{"compound": "cubic ordered Cs0.25K0.75Cl", "space_group": "#221", "system": "(001)-plane biaxial strain: +1.6%", "method": "HSE06 hybrid DFT", "calculated band gap [eV]": 5.70}
{"compound": "tetragonal KAg2PS4", "space_group": "#121", "system": "cell parameters taken from KAg2SbS4", "measured": "unstrained KAg2PS4 (I-42m): band gap 2.92 eV (powder, optical absorption edge)", "method": "PBE0", "calculated band gap [eV]": 2.73}
{"compound": "orthorhombic ordered Sn0.5Si0.5O2", "space_group": "#65", "system": "shear strain of +2.25% between the [100] and [010] directions", "method": "DFT (PBEsol)", "calculated band gap [eV]": 2.08}
{"compound": "trigonal BaMg2Bi2", "space_group": "#164", "method": "r2SCAN+D3(BJ)", "calculated band gap [eV]": 1.05}
{"compound": "tetragonal ordered HgS0.8Se0.2", "space_group": "#119", "method": "WC", "calculated band gap [eV]": 0.00}
{"compound": "orthorhombic NbWSi4", "space_group": "#38", "system": "(010)-plane biaxial strain: +2.25%", "method": "DFT (PBE)", "calculated band gap [eV]": 0.00}
{"compound": "ZrSiC2", "space_group": "P63mc", "system": "+1% biaxial strain in the (0001) plane", "method": "DFT (PBEsol)", "calculated band gap [eV]": 0.83}
{"compound": "Na2La2Zr3O10", "space_group": "I4/mmm", "system": "on the lattice of Na2La2Ti3O10", "method": "B3LYP", "calculated band gap [eV]": 5.10}
{"compound": "Sb7Br3", "space_group": "C2/m", "system": "at 3 GPa", "method": "DFT (PBEsol)", "calculated band gap [eV]": 0.00}
{"compound": "rhombohedral ordered Si2.5Sn0.5C2", "space_group": "#160", "system": "pressurized to 4.5 GPa", "method": "GFN1-xTB (tight binding)", "calculated band gap [eV]": 0.00}
{"compound": "monoclinic ordered Mg0.5Zn0.5O", "space_group": "#12", "measured": "Mg0.5Zn0.5O (alloy): band gap 4.5 eV (film)", "method": "WC", "calculated band gap [eV]": 1.99}
{"compound": "rhombohedral ordered InGa0.5Al0.5O3", "space_group": "#146", "method": "DFT (PBEsol)", "calculated band gap [eV]": 1.91}